Simulation summary

Compound; Space group; experiment; Method; Computed band gap [eV]
trimagnesium dinitride; R3̄c, rhombohedral; Mg3N2 (Ia-3): band gap = 2.8 eV; LDA; 1.47
Sr₂ZnCdO₂Te₂; Cm, monoclinic; -; MS2; 1.71